First-principles data

| Formula | Space group | System | Theory | Result | experimental value |
|---|---|---|---|---|---|
| W3MoS8 | P-6m2, no. 187 | - | GFN1-xTB (tight binding) | theoretical E_g^dir 1.079 eV | Mo0.25W0.75S2 (alloy, P63/mmc): optical gap 1.9 eV (1 layer, reflectance contrast at room temperature) |
| YSc2Ga3N6 | Cm, no. 8 | - | DFT-PBEsol | E_f -1.04 eV per atom | - |
| Mg3ZnO4 | Pm-3m, no. 221 | (001) biaxial strain, ε = -1% | DFT (LDA) | E_strain 1.858 meV/atom; ⟨σ_∥⟩ (tension positive) -3.506 GPa | - |
| cadmium germanium diarsenide | Amm2, no. 38 | biaxially strained by +2% in the (001) plane, cell otherwise fixed | DFT-PBE | mean nearest-neighbour (NN) spacing 2.545 angstrom; distance from germanium to the closest atom in its first coordination shell 2.485 angstrom; longest Ge bond length in the first coordination shell 2.754 angstrom | - |
| MnGa2SiO6 | P-6m2, no. 187 | - | DFT-PBEsol | electronic density of states near the Fermi level (within about 0.2 eV) 0.150 states/eV per atom | - |
| zirconium pentatelluride | - | two-dimensional crystal, biaxial strain ε_∥ = +1.6% | DFT-PBEsol | E_strain 4.740 meV/atom; average in-plane stress (tensile positive) 1.097 N/m | - |
| thortveitite-type Mg2As2O7 | C2/m | - | revPBE+D3(BJ) | E_f -1.60 eV per atom | - |
| Mn2Fe3Co3 | Pmm2, no. 25 | - | PET-OMat-S (machine-learned potential) | E_f 0.03 eV per atom | - |
| B1 zirconium mononitride | - | +0.75% [001] uniaxial strain | AM05 | electronic density of states near the Fermi level (within about 0.2 eV) 0.330 states/eV per atom; Fermi velocity averaged over the Fermi surface 10.24 10⁵ m/s; E_strain 1.081 meV/atom; uniaxial stress (+ tensile, − compressive) 3.892 GPa | - |
| Ga3AlP3As | Amm2, no. 38 | - | DFT-PBE | lattice parameter a 3.935 angstrom; lattice parameter b 7.870 angstrom; c lattice constant 11.12 angstrom; density 3.895 g/cc; mean nearest-neighbour (NN) spacing 2.393 angstrom; distance from phosphorus to the closest atom in its first coordination shell 2.374 angstrom | - |
| KYHf2Te6 | Amm2, no. 38 | - | DFT-PBEsol | density 5.936 g/cc; mean nearest-neighbour (NN) spacing 2.908 angstrom; lattice parameter a 11.04 angstrom; lattice parameter b 7.885 angstrom; c lattice constant 8.038 angstrom; average first-shell bond length around the Te site 2.899 angstrom | - |
| Ga8P2As3Sb3 | P3m1, no. 156 | - | DFT-PBE | volume 25.3 Å3/atom | - |